| formula | symmetry | case | theory | volume [Å³ per atom] | lab value |
|---|---|---|---|---|---|
| TaVO5 | #107 | at 8 GPa | PET-OMat-S (machine-learned potential) | 17 | TaVO5 (Pnma) at ambient pressure: volume 16.19 Å³/atom (diffraction) |
| LiNiO6I | P312 | - | PW91 | 12 | - |
| NiAs-type PtSn | P63/mmc | - | PBEsol | 20 | volume 19.78 Å³/atom (diffraction) |
| HfN | #194 | - | PBE | 12 | HfN (Fm-3m): volume 11.53 Å³/atom (diffraction) |
| B19 WIr | #51 | - | PBEsol | 15 | volume 14.78 Å³/atom (diffraction) |
| CaF2-type CoSi2 | - | - | LAK | 13 | volume 12.87 Å³/atom (diffraction) |
| sphalerite-type CdTe | - | - | rSCAN | 35 | volume 34.01 Å³/atom (diffraction) |
| RbBe2BO3F2 | #155 | - | PBE | 13 | volume 12.53 Å³/atom (293 K, diffraction) |
| YIn2GaO6 | #146 | - | MACE-MPA-0 (machine-learned potential) | 13 | - |
| CaSrTi2O6 | #123 | - | rigid-ion Morse (force field) | 12 | - |
| PbZnI4 | #156 | +1.2% biaxial strain in the (0001) plane | CHGNet 0.3.0+D3(BJ) (machine-learned potential) | 36 | - |
| InGaAsSb | #160 | -2% uniaxial strain along [0001] | PBEsol | 28 | - |